Calculated properties

ordered Ba0.5Sr0.5NiSi (P4mm, no. 99), on the lattice of BaCaNi2Si2 / GGA-PBEsol / resistivity from phonons at 300 K (in the basal plane): 31.34 μΩ cm / resistivity from phonons at 300 K (along c): 96.08 μΩ cm / electron-phonon coupling constant λ: 0.552 / electrons' mean free path at 300 K: 4.164 nm
ordered Ba0.5Ca0.5RhGe (P4mm, no. 99) / GGA-PBEsol / density of states within about 0.2 eV of the Fermi level: 0.598 states/eV per atom / shear modulus (Hill average): 28.20 GPa / Young's modulus (Hill average): 67.90 GPa / elastic constant C11: 123.8 GPa / elastic constant C12: 45.44 GPa / elastic constant C13: 26.19 GPa
ThCr2Si2-type LaCo2P2 (I4/mmm), at 6 GPa / GGA-PBEsol / density of states within about 0.2 eV of the Fermi level: 0.738 states/eV per atom / spin polarisation near the Fermi level: 39.22 % / largest spin moment on one atom: 0.400 μB; vs measured: LaCo2P2 (tetragonal, I4/mmm) at ambient pressure: ordered moment = 0.4 μB (for Co)
ordered Sc0.2Al0.8N (I-4m2, no. 119), -2.25% uniaxial strain along [100], other dimensions held / AK13 / calculated band gap: 3.61 eV; vs measured: Sc0.2Al0.8N (wurtzite, P63mc): band gap = 5.4 eV (film, optical absorption)
Ga2AlBSb4 (P-42m, no. 111) / LDA / bulk modulus: 65 GPa
ZrRuZn2 (P4/mmm), on the lattice of ZrRuAu2 / HSE / density of states within about 0.2 eV of the Fermi level: 0.538 states/eV per atom
Cs2CdSnBr6 (Fm-3m, no. 225) / WC / hole mass (harmonic mean over directions): 0.503 m_e
hexagonal InFeO3, at 9 GPa / PBEsol+DMFT (remark: not the ground state) / largest lasting moment of a d shell in the paramagnet: 4.653 μB / largest instantaneous moment of a d shell: 4.684 μB
Rb2MnCl4Br2 (I4/mmm, no. 139) / r²SCAN (remark: without LO-TO splitting) / top optical phonon: 343 cm-1
IrPtCu2Al4 (P3m1, no. 156) / GGA-PBEsol / lowest optical phonon at the zone centre (negative if imaginary): 74.52 cm⁻¹
Al6PAs5 (P-4m2), at 3 GPa / r²SCAN / calculated smallest direct gap: 1.720 eV
CuNb2S5O (P1, no. 1), +1.5% uniaxial strain along [010] / r²SCAN (remark: doubtful: two programs disagree under PBEsol) / shortest distance from O to its first shell of neighbours: 1.848 Å
ordered Hg0.8Mg0.2S (R-3m, no. 166) / MACE-MPA-0 (machine-learned potential) / lowest optical phonon at the zone centre (negative if imaginary): -122.0 cm⁻¹
MnOsAl (P4/nmm) / r²SCAN / energy of formation: -0.09 eV/atom
KGaO2 (I-42d, no. 122) / r²SCAN / mean electron mass: 0.39 m_e
SnSc4S7 (P-3m1) / r2SCAN+rVV10 / density: 3.315 g/cm³ / mean distance to the nearest neighbour: 2.576 Å / lattice constant a: 3.763 Å / lattice constant c: 21.36 Å / mean distance from the S site to its first shell of neighbours: 2.661 Å
Au2AlBSe4 (I-4, no. 82) / AM05 / volume: 21.9 Å³/atom
NiAs-type BeTe / GGA-PBEsol / energy of formation: 0.06 eV/atom
InGaBP3 (P63mc) / PET-OMAD-S (machine-learned potential) / volume: 18.6 Å³/atom
double perovskite Ba2GdSbO6 / HSE / net moment: 0.70 μB/atom
FrCsAgAlCl6 (F-43m, no. 216) / r2SCAN+rVV10+SOC / energy of formation: -1.87 eV/atom
Ti3Cu (Pm-3n), on the lattice of Ti3Au / MS2 / density of states within about 0.2 eV of the Fermi level: 1.251 states/eV per atom
TaOsFeZn (Imm2, no. 44) / r²SCAN / density of states within about 0.4 eV of the Fermi level: 0.746 states/eV per atom / spin polarisation near the Fermi level: -67.08 % / largest spin moment on one atom: 1.361 μB
Rb4ZnAs2 (R-3m, no. 166) / PET-MAD-S 1.6 (machine-learned potential) / elastic constant C44: 4.59 GPa / Poisson's ratio (Hill average): 0.304 / longitudinal speed of sound in a polycrystal: 2.689 km/s / transverse speed of sound in a polycrystal: 1.426 km/s / elastic Debye temperature: 137.9 K